Simulation summary

r²SCAN gives C7H5Cl2O2Re (P21/m, #11) a r2SCAN band gap without spin-orbit coupling of 2.03 eV.
r²SCAN gives Fe3CuAl4 (P4/mmm, #123) a Drude plasma energy ħΩ_p of 3.20 eV, a Fermi-surface rms average of v_F of 3.14 ×10⁵ m/s, a figure of merit ρ_0λ of 16.9 ×10⁻¹⁶ Ω m², a smallest principal plasma frequency of 2.05 eV, a highest plasma frequency ω_p in any direction of 3.65 eV and a product of bulk resistivity and mean free path (ρ_0λ) along the optimal axis of 13.7 ×10⁻¹⁶ Ω m².
r²SCAN gives BaYMn4P4 (P4/mmm, #123) a volume dependence of the magnetic moment, ∂ln m/∂ln V of 0.82 and an incompressibility K of 58.3 GPa.
r²SCAN predicts that Co2Ni4Pt3 (C2/m, #12) has a mean Bader charge on cobalt atoms of 0.46 e, a mean Bader charge on nickel atoms of 0.23 e and a mean Bader charge on platinum atoms of -0.61 e.
r²SCAN predicts that CdMnCr4Se8 (F-43m, #216) has a m_e* of 0.62 mₑ.
r2SCAN+U gives Ni2GaO2(BO3) (Pbam) an elastic constant C11 of 369 GPa, an elastic constant C12 of 145 GPa, an elastic constant C13 of 116 GPa, an elastic constant C22 of 369 GPa, an elastic constant C23 of 115 GPa and an elastic constant C33 of 303 GPa.
r²SCAN predicts that Au3Zn4Ga (P4/mmm, #123) has a lightness (L*) of 89, an a* coordinate in CIELAB color space of 0.00, a CIE b* of -1 and a chroma C* of 1.
r2SCAN+U+rVV10 shifted to the HSE06 gap gives RbZnMnCl5 (C2/c, #15) a refractive index at 589 nm in a direction 5° from the a axis of 1.73, a b-axis refractive index at 589 nm of 1.74 and a principal refractive index at 589 nm (axis nearly normal to the ab plane) of 1.76.
r²SCAN predicts that Pt4CuSn (C2/m, #12) has an elastic constant C11 of 289 GPa, an elastic constant C12 of 191 GPa, an elastic constant C13 of 159 GPa, an elastic constant C22 of 230 GPa, an elastic constant C23 of 187 GPa and an elastic constant C33 of 321 GPa.
r2SCAN+rVV10 gives BaSrMnTe3 (Pnma) a mean Bader charge on barium atoms of 1.41 e, a mean Bader charge on strontium atoms of 1.50 e, a mean Bader charge on manganese atoms of 0.90 e and a mean Bader charge on tellurium atoms of -1.27 e.
r²SCAN gives Li2CeS3 (C2/c, #15) an elastic constant C11 of 63.9 GPa, an elastic constant C12 of 29.5 GPa, an elastic constant C13 of 26.6 GPa, an elastic constant C22 of 80.0 GPa, an elastic constant C23 of 32.8 GPa and an elastic constant C33 of 98.2 GPa.
r²SCAN gives NiIr (P-6m2) an interband ε_2 at 0.5 eV of 74, an interband ε_2 at 0.75 eV of 60, an interband ε_2 at 1 eV of 55, an interband ε_2 at 1.25 eV of 51, an interband ε_2 at 1.5 eV of 43 and an interband ε_2 at 2 eV of 35.
r2SCAN+rVV10 gives K2LaNpTe4 (P2/m) a Np-site μ_spin magnitude (incl. SOC) of 3.72 μB and a total spin moment M_spin with spin–orbit coupling (SOC) of 3.88 μB per formula unit.
r²SCAN predicts that Zr2SnSb3 (P-4m2, #115) has a number of electrons in occupied 4d states per Zr atom of 3.2, a Zr 4d-band center vs. E_F (occupied states) of -2.12 eV, a number of electrons in occupied 5s states per Sn atom of 1.4, a Sn 5s-band center vs. E_F (occupied states) of -7.75 eV, a number of electrons in occupied 5p states per Sn atom of 2.7 and a number of electrons in occupied 5s states per Sb atom of 1.6.
r2SCAN+rVV10 gives Ag4GeTe3 (Cc, #9) a pressure coefficient of the band gap dE_g/dP of -50.0 meV/GPa, a calculated hydrostatic deformation potential of the gap (dE_g/dlnV) of 1.95 eV, a calculated a_V (lowest direct gap) of 0.64 eV and an incompressibility K of 39.1 GPa.
HSE gives Ga2CrNpO8 (Cmmm, #65) a calculated smallest direct band-gap energy E_g,dir of 2.46 eV.
r²SCAN predicts that LaFe4Al (Cmmm, #65) has a number of electrons in occupied 3p states per Al atom of 2.6 and an Al 3p-band center vs. E_F (occupied states) of -2.76 eV.
r²SCAN predicts that YSc4Cu5 (P4/mmm, #123) has a wavelength of the reflectance dip of 450 nm and a reflectance at the dip of 30 %.
r²SCAN predicts that SrCa2CuF8 (P-1, #2) has an elastic constant C11 of 92.9 GPa, an elastic constant C12 of 34.4 GPa, an elastic constant C13 of 47.9 GPa, an elastic constant C22 of 116 GPa, an elastic constant C23 of 39.1 GPa and an elastic constant C33 of 99.0 GPa.
r²SCAN predicts that TiCu6Zn6 (Immm, #71) has a Drude plasma energy ħΩ_p of 3.49 eV, a Fermi-surface rms average of v_F of 3.98 ×10⁵ m/s, a figure of merit ρ_0λ of 17.8 ×10⁻¹⁶ Ω m², a smallest principal plasma frequency of 3.13 eV, a highest plasma frequency ω_p in any direction of 3.85 eV and a product of bulk resistivity and mean free path (ρ_0λ) along the optimal axis of 15.5 ×10⁻¹⁶ Ω m².
Measurements on Ta5N6 (P63/mcm) find a bulk modulus of 287 GPa (powder, synchrotron XRD in a diamond anvil cell to 41 GPa). r²SCAN predicts that Ta5N6 (P63/mcm, #193) has a modulus of rigidity (G) of 178 GPa, a Young's modulus of elasticity of 449 GPa, a Poisson's ratio of 0.26, a mass per unit volume of 13.5 g/cm^3, an incompressibility K of 309 GPa and a universal elastic anisotropy (A_U) of 0.01.
r²SCAN predicts that Sr6N3H2I (P-3m1, #164) has a calculated smallest direct band-gap energy E_g,dir of 2.22 eV and a calculated band-gap energy (incl. SOC) of 2.21 eV.
r2SCAN+U gives Rb2U3NpO12 (C2/m) a Np magnetic moment of 1.69 μB.
r²SCAN gives TiTa4W5 (P4/mmm, #123) an interband ε_2 at 0.5 eV of 48, an interband ε_2 at 0.75 eV of 22, an interband ε_2 at 1 eV of 18, an interband ε_2 at 1.25 eV of 18, an interband ε_2 at 1.5 eV of 20 and an interband ε_2 at 2 eV of 14.